First-principles data

BLYP run on orthorhombic Ca₂VO₃ [Immm], +1.6% [010] uniaxial strain finished: magnetic moment per atom = 0.00 Bohr magnetons per atom
optB88-vdW run on tetragonal LiCdPSe₄ [I4̄] finished: lowest zone-center optical phonon frequency (negative if imaginary) = 41.07 cm^-1
r²SCAN run on tetragonal InAlAsSb [P4̄m2] finished: lattice constant a = 4.327 Å, c = 12.29 Å, theoretical density = 4.887 g/cc, mean nearest-neighbour distance = 2.608 Å
PBEsol run on rhombohedral GaAl₃P₂Sb₂ [R3m] finished: volume = 24.5 Å³ per atom
HSE06 run on monoclinic V₂Cu [P2₁/m] finished: lowest zone-center optical phonon frequency (negative if imaginary) = 87.60 cm^-1
PET-MAD-S 1.6+D3(BJ) (machine-learned potential) run on tetragonal TlNa₂CuO₂ [I4mm] finished: volume = 15.6 Å³ per atom
r²SCAN run on tetragonal BaAg₂Cl₈ [I422] (remark: doubtful) finished: static dielectric constant ε_0 = 6.4
PET-OMat-S (machine-learned potential) run on C15 NbCr2 [Fd-3m], -1.6% uniaxial strain along [001] (remark: without LO-TO splitting) finished: top zone-centre optical mode = 393 cm^-1
r²SCAN run on tetragonal YAg₅Sb [P4/mmm] finished: E_form = 0.02 eV/atom
r2SCAN+rVV10+SOC run on cubic ZrCu₂Ga [Fm3̄m] finished: E_form = -0.34 eV/atom
SCAN run on tetragonal Ca₂CdNSb [P4/mmm], with the lattice vectors of Ca₂ZnNSb finished: DOS near E_F (about ±0.2 eV) = 0.054 states/eV per atom
r2SCAN+D3(BJ) run on monoclinic K₂HSeI [P2₁/m] finished: theoretical minimum direct band gap = 3.672 eV
HSE06 run on rhombohedral In₄NP₂As [R3m], under 6 GPa pressure finished: volume = 22.0 Å³ per atom
DD-RSH-CAM run on orthorhombic Ca₂HgF₆ [Immm], (001)-plane biaxial strain: +1.2% finished: theoretical band gap = 8.69 eV
SevenNet-0 (machine-learned potential) run on monoclinic Ba₂O₅I [C2], with the lattice vectors of Sr₂O₅I finished: lowest zone-center optical phonon frequency (negative if imaginary) = 22.12 cm^-1
HSE06 run on cubic Nb₆NiGa [Pm3̄] finished: theoretical band gap = 0.00 eV
PBEsol run on rhombohedral AuTaO₃ [R3̄c] (remark: doubtful) finished: mean clamped-ion dielectric constant = 9.089, n_∞ (orientational average) = 3.015
PET-OMAD-S (machine-learned potential) run on chalcopyrite MgSnP₂ finished: VRH shear modulus G = 25.72 GPa, modulus of elasticity (Hill average) = 67.24 GPa, second-order elastic constant C11 = 79.82 GPa, second-order elastic constant C12 = 45.91 GPa, second-order elastic constant C13 = 48.21 GPa, second-order elastic constant C33 = 79.01 GPa
PBEsol run on rhombohedral BaPtZnIn [R3m], +1.5% [0001] uniaxial strain (remark: without LO-TO splitting) finished: top zone-centre optical mode = 190 cm^-1
LDA run on tetragonal Co₂NiAl [P4/mmm] finished: DOS near E_F (about ±0.4 eV) = 1.110 states/eV per atom, spin polarization near E_F = -71.06 %, largest on-site spin moment = 1.423 μ_B
rVV10 run on BiSb3P4Se4 [P1] finished: theoretical band gap = 0.50 eV
PET-OMat-S (machine-learned potential) run on tetragonal TiIrFeGe [I4̄m2] (remark: without LO-TO splitting) finished: top zone-centre optical mode = 259 cm^-1
r2SCAN+D3(BJ) run on hexagonal B₂Cl₃I₃ [P6̄], under 1.5 GPa pressure finished: lowest zone-center optical phonon frequency (negative if imaginary) = 42.67 cm^-1
r²SCAN run on AlIn3P2AsSb [P1], +2% uniaxial strain along [010], other dimensions held finished: lowest zone-center optical phonon frequency (negative if imaginary) = 62.06 cm^-1
r²SCAN run on orthorhombic Mo₂Pd₅Ir [Amm2], +3.38% shear deformation between [100] and [001] finished: lowest zone-center optical phonon frequency (negative if imaginary) = 69.34 cm^-1
PBEsol run on PtCuTe4 [P2/m] finished: DOS near E_F (about ±0.4 eV) = 0.525 states/eV per atom
r²SCAN run on hexagonal CoNiP [P6̄2m] finished: DOS near E_F (about ±0.2 eV) = 0.561 states/eV per atom
GAM run on Nb4Mo3Pt [Pmmm] finished: DOS near E_F (about ±0.2 eV) = 0.768 states/eV per atom
PBEsol run on trigonal NaLiTiF₆ [P312] finished: static dielectric constant ε_0 = 12.7
PBEsol run on tetragonal ZrAu₅Sb [P4/mmm] finished: DOS near E_F (about ±0.2 eV) = 0.531 states/eV per atom, VRH shear modulus G = 26.28 GPa, modulus of elasticity (Hill average) = 73.52 GPa, second-order elastic constant C11 = 138.6 GPa, second-order elastic constant C12 = 110.1 GPa, second-order elastic constant C13 = 107.1 GPa
evGW@r2SCAN run on rhombohedral gallium(II) sulfide (GaS) [R3̄m] finished: theoretical band gap = 2.88 eV [measured: GaS (3-layer polytype, R-3m): band gap = 2.55 eV (film, room-temperature photoluminescence)]
r²SCAN run on tetragonal TiIn [P4/mmm] finished: phonon-induced electrical resistivity parallel to the basal plane at 300 K = 13.11 μΩ cm, c-axis resistivity due to electron-phonon scattering at 300 K = 30.03 μΩ cm, total EPC strength λ = 0.246, average distance an electron travels between collisions at 300 K = 8.031 nm